Calculated properties

Q: What does r2SCAN give for La6RuAu5 (Immm)?
A: The volume is 26 Å³/atom.

Q: What does r2SCAN give for Ni7InP2 (I4/mmm)?
A: The volume is 12 Å³/atom.

Q: What does r2SCAN give for Sr3Zn3Al2 (Cmcm)?
A: The volume is 26 Å³/atom.

Task: estimate the r2SCAN+U+rVV10 result for MnTcCl6 (C2).
Answer: volume 24 Å³/atom

Task: estimate the r2SCAN result for Cu5Au3Zn3 (Cm).
Answer: volume 14 Å³/atom

Task: estimate the r2SCAN result for Ce4Si2O7S3 (I41/amd).
Answer: volume 16 Å³/atom
In the lab, it shows a volume of 16.16 Å³/atom (298 K, diffraction).

Task: estimate the r2SCAN result for Ti2PdAu (P4/mmm).
Answer: volume 16 Å³/atom

Task: estimate the r2SCAN result for La2Ag3Sn2 (C2/m).
Answer: volume 25 Å³/atom

Task: estimate the r2SCAN result for LaAuO (R-3m).
Answer: volume 21 Å³/atom

Q: What does r2SCAN+rVV10 give for CeScBr6 (P-31m)?
A: The volume is 35 Å³/atom.

Q: What does r2SCAN give for La4IrPt (C2/m)?
A: The volume is 32 Å³/atom.

Task: estimate the r2SCAN result for La2Ni2Ga (P4/mbm).
Answer: volume 21 Å³/atom

Task: estimate the r2SCAN result for Nb2Te4O13 (P-1).
Answer: volume 15 Å³/atom
As measured, Nb2Te4O13 (P-1) has a volume of 14.45 Å³/atom (diffraction).

Task: estimate the r2SCAN+rVV10 result for EuThAs2 (R-3m).
Answer: volume 28 Å³/atom

Task: estimate the r2SCAN result for RbNbSi3O9 (P-6c2).
Answer: volume 14 Å³/atom

Q: What does r2SCAN give for BaAg4Ge2 (Cmmm)?
A: The volume is 21 Å³/atom.

Task: estimate the r2SCAN result for Sr2ScUS6 (P21/c).
Answer: volume 25 Å³/atom

Task: estimate the r2SCAN+rVV10 result for alpha-CsCl (Pm-3m).
Answer: volume 34 Å³/atom
In the lab, it shows a volume of 34.84 Å³/atom (diffraction).

Task: estimate the r2SCAN result for Mn3As (I4mm).
Answer: volume 14 Å³/atom

Q: What does r2SCAN give for YCu3Zn (I4mm)?
A: The volume is 16 Å³/atom.

Task: estimate the r2SCAN result for CdGe(PO4)2 (C2/m).
Answer: volume 11 Å³/atom

Q: What does r2SCAN give for La2Au4Zn5 (Fmmm)?
A: The volume is 20 Å³/atom.

Q: What does r2SCAN+rVV10 give for Pb2SbBr (R-3m)?
A: The volume is 33 Å³/atom.

Task: estimate the r2SCAN result for V10Ge6C (P-31m).
Answer: volume 13 Å³/atom

Task: estimate the r2SCAN result for Ba2InGaO5 (Cmc21).
Answer: volume 16 Å³/atom

Task: estimate the r2SCAN result for TiTaCu2Ge4 (P4mm).
Answer: volume 15 Å³/atom

Q: What does r2SCAN give for Pd5B (Cm)?
A: The volume is 14 Å³/atom.

Task: estimate the r2SCAN result for Na2Zn3ScF12 (R-3m).
Answer: volume 16 Å³/atom

Task: estimate the r2SCAN result for MgSn2O2(PO4)2 (Fdd2).
Answer: volume 12 Å³/atom

Task: estimate the r2SCAN+rVV10 result for CsRb3K2As2 (P3m1).
Answer: volume 40 Å³/atom

Task: estimate the r2SCAN+rVV10 result for Na2TlNpCl6 (R3).
Answer: volume 28 Å³/atom

Task: estimate the r2SCAN result for YAg3Se3 (P-31m).
Answer: volume 24 Å³/atom